First-principles data

## tetragonal AuCuCl2 [P4/mmm]
PBE results
remark: without LO-TO splitting
top optical phonon: 417 cm⁻¹

## cubic ordered Mo0.25W0.75 [Fm-3m], in the Nb3Mo lattice
PBE results
remark: without LO-TO splitting
top optical phonon: 184 cm⁻¹

## hexagonal MoCrS4 [P-6m2], -1.2% (0001) biaxial strain
r2SCAN+rVV10 results
remark: without LO-TO splitting
top optical phonon: 510 cm⁻¹

## trigonal PbSnC2 [P3m1]
PET-MAD-S 1.6 (machine-learned potential) results
remark: without LO-TO splitting
top optical phonon: 621 cm⁻¹

## hexagonal Hf4C3Si [P6_3/mmc]
PBEsol results
remark: without LO-TO splitting
top optical phonon: 660 cm⁻¹

## rhombohedral molybdenum disulfide, +1.2% strain applied along the [11-20] axis
GFN1-xTB (tight binding) results
remark: doubtful: it relaxed to a cell whose proportions differ from the given one's by over 8%; without LO-TO splitting
top optical phonon: 400 cm⁻¹
experiment: unstrained MoS2 (P63/mmc): highest zone-centre phonon 470 cm⁻¹ (300 K, infrared reflectivity)

## tetragonal CsLaHf2O6 [P4/mmm]
PBE results
remark: without LO-TO splitting
top optical phonon: 736 cm⁻¹

## Na3SrYSe4 [P-43m]
PBE results
remark: without LO-TO splitting
top optical phonon: 230 cm⁻¹